Simulation summary

DFT (PBE) run on Na₂Au₃In [R3̄m] finished: average volume per atom = 22.0 Å³ per atom
DFT (r2SCAN) run on Rb₂YbF₄ [Cmce] finished: average volume per atom = 20.7 Å³ per atom
r2SCAN+rVV10 run on Hf2ON2 [Pbcn] finished: average volume per atom = 11.9 Å³ per atom
r2SCAN+U run on Ba₂FeUO₆ [Fm3̄m] finished: average volume per atom = 14.7 Å³ per atom [measured: volume 14.61 Å³/atom (diffraction)]
DFT (r2SCAN) run on KOsSbO6 [Imma] finished: average volume per atom = 14.6 Å³ per atom
DFT (r2SCAN) run on Ba₂WO₅ [P4mm] finished: average volume per atom = 17.8 Å³ per atom
DFT (r2SCAN) run on V₂NiB₂ [P4/mbm] finished: average volume per atom = 9.3 Å³ per atom
DFT (PBEsol) run on AuCrO₂ [R3̄m] finished: average volume per atom = 11.6 Å³ per atom